Simulation summary

optB88-vdW gives ScNi2 (space group Fd-3m) an atomic volume of 13.6 Å³ per atom. In the lab, it shows a volume of 13.84 Å³/atom (diffraction).

PBE gives orthorhombic Ba2GdInSe5 (space group Cmc2_1) an atomic volume of 31.0 Å³ per atom. Measurements on it find a volume of 29.57 Å³/atom (153 K, diffraction).

revPBE predicts that tetragonal LaOBr (space group P4/nmm) (remark: it relaxed far from the starting structure) has an atomic volume of 31.0 Å³ per atom. As measured, it has a volume of 21.07 Å³/atom (diffraction).

PBE gives hexagonal BiTeCl (space group P6_3mc) an atomic volume of 37.4 Å³ per atom.